| Crystal | Space group | Functional | Result | lab value |
|---|---|---|---|---|
| KC2N3 | C2/c, No. 15 | HSE06+D3 | mean atomic volume 14.2 Å3/atom | KC2N3 (P21/c): volume = 17.37 Å³/atom (diffraction) |
| PbGaI5 | P4/n | r²SCAN | E_form -0.63 eV atom⁻¹ | - |